Computed values

crystal & space group & functional & average volume per atom [A^3/atom] & experimental value \\
\hline
B8 barium monoxide & - & HSE & 20.4 & - \\
LiGa2 & P63/mmc & r²SCAN & 17.0 & - \\
CsMoAsO$_{6}$ & Ima2 & r²SCAN & 13.7 & - \\
NaGaOSe & R3m & r²SCAN & 22.7 & - \\
hexagonal BBaO₄Sm & P6̄m2 & r²SCAN & 14.9 & - \\
rubidium tantalum copper phosphide Rb$_{5}$TaCu$_{2}$P$_{4}$ & Pc & r²SCAN & 31.9 & - \\
Cu-Zn-Ga compound Cu$_{5}$Zn$_{4}$Ga & P4/nmm & r²SCAN & 12.6 & - \\
sodium calcium yttrium oxide NaCa$_{2}$YO$_{4}$ & Pmmm & r2SCAN+rVV10 & 13.6 & - \\
CaCrO$_{4}$ (calcium chromate(VI)) & I4$_{1}$/amd & r²SCAN & 13.6 & volume = 13.89 Å³/atom (diffraction) \\
Na$_{2}$AlBS$_{4}$ & I$\bar{4}$ & r2SCAN+rVV10 & 19.2 & - \\
Rb2SrZnBi2 & I-4m2 & HSE & 45.1 & - \\
rhombohedral β-copper thiocyanate & - & r2SCAN+rVV10 & 16.6 & CuSCN (Pbca): volume = 16.53 Å³/atom (diffraction) \\
Pd-Al compound Pd$_{3}$Al$_{2}$ & I4/mmm & vdW-DF-cx & 14.2 & - \\
CaAgP & P63/mmc & r2SCAN+rVV10 & 20.5 & CaAgP (P-62m): volume = 19.93 Å³/atom (diffraction) \\
K$_{2}$MgMo$_{2}$O$_{8}$·2H$_{2}$O & P$\bar{1}$ & r2SCAN+rVV10 & 12.8 & - \\
La-Ga compound La$_{3}$Ga & P6$_{3}$/mmc & r²SCAN & 30.2 & - \\